Calculated properties

## Sr5Cd3Sb3F7 (space group P3)
HSE results
p-type Fermi surface complexity factor calculated with the HSE06 hybrid functional: 3.1
mh* in the lightest direction (HSE06): 0.20 m₀
smallest HSE06-calculated vertical energy distance from the hole band to the next band near the VB edge: 0.37 eV
assured Nv*K* for holes (HSE06): 3.1
assured hole density-of-states effective mass (HSE06): 0.63 m₀

## DyRu2Si2 (space group I4/mmm)
r²SCAN results
cell volume per atom: 16.5 Å³/atom
experiment: volume = 16.04 Å³/atom (diffraction)

## rhombohedral CuAlO₂(011̄2)/rhombohedral AgScO₂(011̄2) heterostructure
r²SCAN+rVV10 with HSE06 band edges results
band offset VBM(CuAlO₂) − VBM(AgScO₂): 0.825 eV
band offset CBM(CuAlO₂) − CBM(AgScO₂): 0.800 eV

## tetragonal SrO₂(001)/tetragonal KrF₂(101) heterostructure
r²SCAN+rVV10 with HSE06 band edges results
band offset VBM(SrO₂) − VBM(KrF₂): 1.24 eV
band offset CBM(SrO₂) − CBM(KrF₂): 1.30 eV